| Compound | Space group | experiment | Method | Result |
|---|---|---|---|---|
| NaBa2O3 | Immm | - | GAM | formation energy per atom -1.65 eV atom⁻¹ |
| Sn2Pb3Se2Te3 | Imm2 | - | r2SCAN+rVV10 | cell volume per atom 31.2 Å^3/atom |
| BaAuSi | P63/mmc | - | DFT (PBEsol) | mean density of states in a window of roughly ±0.2 eV centred on EF 0.715 states/eV per atom; shear modulus (VRH average) 24.56 GPa; Young's modulus (Voigt–Reuss–Hill average) 65.18 GPa; stiffness matrix element C11 109.3 GPa; stiffness matrix element C12 64.21 GPa; stiffness matrix element C13 37.08 GPa |
| C2CuN2S2 | P21/c | - | PBEsol+U+SOC | net magnetic moment μ 0.14 Bohr magnetons per atom |
| CdZn2Te3 | Cmc21 | - | DFT (PBEsol) | compression modulus 47 GPa |
| NbMoN | Pmn21 | - | hybrid DFT (HSE06) | computed VBM–CBM gap 0.00 eV |
| BiNa3Se4 | Cmmm | - | PET-OMAD-S (machine-learned potential) | shear modulus (VRH average) 14.47 GPa; Young's modulus (Voigt–Reuss–Hill average) 37.31 GPa; Poisson's ratio (Voigt–Reuss–Hill average) 0.289; polycrystalline P-wave velocity 3.151 km s⁻¹; aggregate shear-wave velocity VS 1.717 km s⁻¹; Debye temperature from elastic constants 194.7 K |
| CdSb-type ZnAs | - | a = 5.679, b = 7.277, c = 7.559 Å (powder, X-ray diffraction, on the paper's own axes) | DFT (r2SCAN) | lattice parameter a 5.674 Å; b-axis length 7.244 Å; cell parameter along the c axis 7.559 Å; ρ 5.998 g/cc; nearest-neighbor distance averaged over all atoms 2.447 Å; min. As–1NN distance 2.426 Å |